r2SCAN+rVV10 predicts that C$_4$H$_2$O$_2$SCl$_2$ (No. 15) has a volume of 14.6 Å³ per atom. In experiments on C4H2O2SCl2 (C2/c), the volume is 15.96 Å³/atom (296 K, diffraction).
DFT-r2SCAN gives InV$_2$O$_6$ (No. 2) a volume of 11.4 Å³ per atom.
DFT-r2SCAN gives CaZn$_2$N$_2$ (No. 164) a volume of 12.3 Å³ per atom.
DFT-r2SCAN gives KLaTe$_2$ (No. 166) a volume of 39.3 Å³ per atom. Experimentally, KLaTe2 (R-3m) has a volume of 38.36 Å³/atom (diffraction).
DFT-r2SCAN predicts that La$_4$Ge$_2$Bi (No. 122) has a volume of 31.4 Å³ per atom.
DFT-r2SCAN gives BaAl4O7 (C2/c) a volume of 13.8 Å³ per atom.
DFT-r2SCAN predicts that Cu$_2$Mn$_3$O$_8$ (No. 12) has a volume of 10.0 Å³ per atom. Experiment gives it a volume of 10.04 Å³/atom (diffraction).
DFT-r2SCAN gives Li$_2$BaGa$_2$Ge$_2$ (No. 166) a volume of 20.5 Å³ per atom.
DFT-r2SCAN gives Hg2Cd3SeS4 (I-4m2) a volume of 26.3 Å³ per atom.
r2SCAN+U predicts that Ni$_7$(TeO$_3$)$_6$Cl$_2$ (No. 148) has a volume of 14.8 Å³ per atom. As measured, it has a volume of 14.63 Å³/atom (293 K, diffraction).
DFT-r2SCAN predicts that AgSn$_2$Te$_3$ (No. 164) has a volume of 29.2 Å³ per atom.
DFT-r2SCAN gives alpha-quartz-type beryllium fluoride a volume of 10.8 Å³ per atom. In the lab, it shows a volume of 11.21 Å³/atom (100 K, diffraction).
r2SCAN+rVV10 predicts that zinc-blende cadmium selenide has a volume of 28.4 Å³ per atom. Measurements on CdSe (P63mc) find a volume of 28.05 Å³/atom (diffraction).
DFT-r2SCAN gives Ti$_3$B$_4$ (No. 71) a volume of 9.7 Å³ per atom.
DFT-r2SCAN predicts that LaNiIn$_4$ (No. 63) has a volume of 23.0 Å³ per atom. In experiments on it, the volume is 22.78 Å³/atom (diffraction).
DFT-r2SCAN gives Fe6Co (R-3m) a volume of 11.5 Å³ per atom.
DFT-r2SCAN gives ThOs$_2$Ge$_2$ (No. 139) a volume of 18.4 Å³ per atom.
DFT-r2SCAN gives La$_3$Nb$_8$O$_{24}$ (No. 12) a volume of 14.0 Å³ per atom.
DFT-r2SCAN gives cobalt arsenide (No. 62) a volume of 13.2 Å³ per atom. Experimentally, it has a volume of 13.52 Å³/atom (diffraction).
r2SCAN+rVV10 gives Bi$_2$OSe$_2$ (No. 129) a volume of 23.9 Å³ per atom.
DFT-r2SCAN predicts that NbMo$_5$ (No. 65) has a volume of 16.0 Å³ per atom.
DFT-r2SCAN predicts that Ca$_2$NiC$_2$ (No. 15) has a volume of 17.1 Å³ per atom.
LAK predicts that MgZnSi$_2$P$_4$ (No. 82) has a volume of 20.2 Å³ per atom.
r2SCAN+rVV10 predicts that TlSmS$_2$ (No. 166) has a volume of 26.8 Å³ per atom.